compound, space group, case, method, remark, result, measured
Ni2In3, P-3m1, +2.4% uniaxial strain along [0001], DFT-r2SCAN, -, volume per atom 18 A^3/atom, unstrained Ni2In3 (P-3m1): volume 17.65 Å³/atom (diffraction)
TiV15, Pm-3m, on the lattice of TiNb15, DFT-r2SCAN, doubtful, mean distance to the closest neighbouring atom 2.832 Å; mean V-site bond distance (CN = 8) 2.854 Å, -
MoGaF6, Fm-3m, -, PBEsol+DMFT, -, largest long-lived d-shell local moment in the paramagnetic state 2.884 μ_B; largest instantaneous d-shell moment m_inst 2.964 μ_B, -
SnSeO, P31, -1% biaxial strain in the (0001) plane, DFT-HSE06, -, calculated smallest valence-to-conduction band gap at the same k-point 2.375 eV, -
MoAsF6, R-3, -, mBJ, -, total magnetic moment per atom 0.4 Bohr magnetons per atom, -
ZnTiF6, Fm-3m, at 12 GPa, DFT-HSE06, -, calculated energy gap 6.5 eV, -
Ni3Sn, P63/mmc, at 8 GPa, OFR2, -, electronic density of states near the Fermi level (within about 0.2 eV) 0.561 states/eV per atom, -
W2RuCo5, Amm2, -3% uniaxial strain along [010], DFT-PBEsol, -, electronic density of states near the Fermi level (within about 0.2 eV) 0.879 states/eV per atom; energy relative to the unstrained structure 16.27 meV atom⁻¹; uniaxial stress σ (positive in tension) -15.41 GPa, -
Cs3AlF6, I4/mmm, -, DFT-r2SCAN, -, calculated smallest valence-to-conduction band gap at the same k-point 6.667 eV, -
BaTeF6, C2, -, DFT-PBEsol, -, lattice parameter a 7.091 Å; length of lattice vector b 6.472 Å; lattice parameter c 6.213 Å; calculated density 4.688 g/cm³; conventional unit-cell parameter β 109.7 °, -
Ca2Au4Zn3Ga, P-4m2, -4.5% uniaxial strain along [110], DFT (LDA), -, electronic density of states near the Fermi level (within about 0.2 eV) 0.408 states/eV per atom, -
V4Se7S, P3m1, spins alternating (0001) planes, rVV10, -, calculated energy gap 0.0 eV, -